Simulation summary

formula	symmetry	system	lab value	functional	remark	top optical phonon [cm⁻¹]
tetragonal Au2AgGa	#139	at the lattice parameters of Pt2AgGa	-	DFT (r2SCAN)	without LO-TO splitting	203
rhombohedral AlGaSnI6	#146	-	-	r2SCAN+D3(BJ)	without LO-TO splitting	375
Ruddlesden-Popper Sr3Fe2O6	I4/mmm	+1.5% shear strain between [001] and [110]	-	DFT (r2SCAN)	not the ground state; without LO-TO splitting	618
trigonal HfTi2Te6	#162	-	-	HSE06+D3(BJ)	without LO-TO splitting	285
tetragonal InAl2BN4	#111	under uniaxial strain of +3.6% in the [001] direction	-	DFT (PBEsol)	without LO-TO splitting	729
GaAlP2	P-4m2	at 3 GPa	-	DFT (PBEsol)	without LO-TO splitting	453
rhombohedral Co2NiCu3Sn6	#148	-	-	DFT (r2SCAN)	without LO-TO splitting	247
rhombohedral Hg3ZnS3Te	#160	-	-	hybrid DFT (HSE06)	without LO-TO splitting	274
Cd4Cu4S7Se	P3m1	-	-	DFT (r2SCAN)	without LO-TO splitting	312
rhombohedral Ga4AlP3As2	#160	(10-10) plane strained biaxially by -3%	-	DFT (r2SCAN)	without LO-TO splitting	450
orthorhombic Ga2Sc2BN5	#44	at the lattice parameters of Ga2Al2BN5	-	DFT (r2SCAN)	without LO-TO splitting	975
cubic TaOs2In	#225	-	-	MACE-MPA-0 (machine-learned potential)	without LO-TO splitting	178
alpha-selenium dioxide	-	-	-	HSE06+D3(BJ)	without LO-TO splitting	973
trigonal sulfur	#154	-	S (orthorhombic (rhombic), Fddd): highest zone-centre phonon = 477 cm⁻¹ (100 K, Raman-active Ag internal mode, Raman scattering)	DFT-LDA	doubtful: it relaxed to a cell whose proportions differ from the given one's by over 8%; without LO-TO splitting	493
ilmenite-type magnesium metagermanate	#148	-	highest zone-centre phonon = 722 cm⁻¹ (powder, Raman and infrared spectroscopy)	rigid-ion Morse (force field)	without LO-TO splitting	864
rhombohedral PbZn4SeTe4	#160	at the lattice parameters of CdZn4SeTe4	-	PET-OMat-S (machine-learned potential)	without LO-TO splitting	217
tetragonal La4Au3Zn	#123	at 8 GPa	-	DFT (r2SCAN)	without LO-TO splitting	138
tetragonal RuSn2	#140	-	-	DFT (r2SCAN)	without LO-TO splitting	229
orthorhombic Li2BaGeSe2S2	#42	at the lattice parameters of Li2PbGeSe2S2	-	DFT (r2SCAN)	without LO-TO splitting	405
monoclinic TaNbAsP	#7	(010) plane strained biaxially by +0.5%	-	SOGGA	without LO-TO splitting	382
tetragonal Al4PN2Sb	#115	-	-	MACE-MPA-0 (machine-learned potential)	without LO-TO splitting	526
YCu2Pb	Fm-3m	-	-	DFT (PBEsol)	without LO-TO splitting	168
Sb2Se2Te	R3m	-2.4% uniaxial strain along [1-100]	-	SevenNet-l3i5+D3(BJ) (machine-learned potential)	without LO-TO splitting	194
hexagonal YNi2Ga	#194	-	-	DFT (PBEsol)	without LO-TO splitting	255
LaY2LuO6	P3m1	-	-	DFT (PBEsol)	without LO-TO splitting	547
plattnerite (lead dioxide)	-	-	highest zone-centre phonon = 653 cm⁻¹ (Raman)	DFT (r2SCAN)	without LO-TO splitting	640
trigonal Zn6S2Se3Te	#156	-	-	DFT (PBEsol)	without LO-TO splitting	328
orthorhombic Y2AuGe	#38	-	-	DFT (r2SCAN)	without LO-TO splitting	180
rhombohedral Bi2ScAlO6	#146	-	-	DFT (r2SCAN)	without LO-TO splitting	714
wurtzite cadmium telluride	-	(11-20) plane strained biaxially by +1%	unstrained CdTe (F-43m): highest zone-centre phonon = 141 cm⁻¹ (Raman scattering)	hybrid DFT (HSE06)	without LO-TO splitting	137
MoNi4	I4/m	+3% biaxial strain in the (001) plane	-	DFT (r2SCAN)	without LO-TO splitting	253
orthorhombic Mo2PtAu	#65	-	-	DFT (PBEsol)	without LO-TO splitting	200